Computed values

Calculations on ordered Zr0.5Ti0.5N(11-20) (R-3m) (7.8 Å thick film) with PBEsol yield a work function of 2.85 eV. With PBE+U, we obtain for cubic SrTiO3 (Pm-3m) a G_VRH of 111.6 GPa, a Hill-averaged Young's modulus of 273.6 GPa, a C11 of 314.7 GPa, a C12 of 91.57 GPa, a C44 of 111.7 GPa and a Poisson's ratio (Voigt–Reuss–Hill average) of 0.225. As measured, it has a shear modulus of 117 GPa (perovskite, isotropic aggregate value), a Young's modulus of 285 GPa, a C11 of 318.1 GPa (cubic, single crystal), a C12 of 100.64 GPa (cubic, single crystal, 298 K), a C44 of 123.6 GPa (single crystal, 293 K, ultrasonic) and a Poisson's ratio of 0.226 (perovskite, 298 K, Hill average of single-crystal elastic constants, ultrasonic pulse).